First-principles data

Calculations on trigonal Be2N2Ta [P-3m1] with r2SCAN yield a volume of 8.1 Å³/atom.
Calculations on orthorhombic Hg3K2Rb [Cmcm] with r2SCAN+rVV10 yield a volume of 38.7 Å³/atom.
Calculations on hexagonal FeNiPt3Y [P-6m2] with r2SCAN yield a volume of 16.7 Å³/atom.
Calculations on triclinic LuNa3O5Ti [P1] with HSE06 yield a volume of 11.9 Å³/atom.
In experiments on AgAlS2 (I-42d), the volume is 20.80 Å³/atom (diffraction). With HSE06, we obtain for chalcopyrite AgAlS2 a volume of 21.4 Å³/atom.
Calculations on trigonal Li3N4NaZr2 [P3m1] with r2SCAN yield a volume of 11.3 Å³/atom.
With r2SCAN+rVV10, we obtain for orthorhombic BrFSn [P212121] a volume of 25.9 Å³/atom.
With optB86b-vdW, we obtain for SrAg4Bi2 [R-3m] a volume of 24.1 Å³/atom.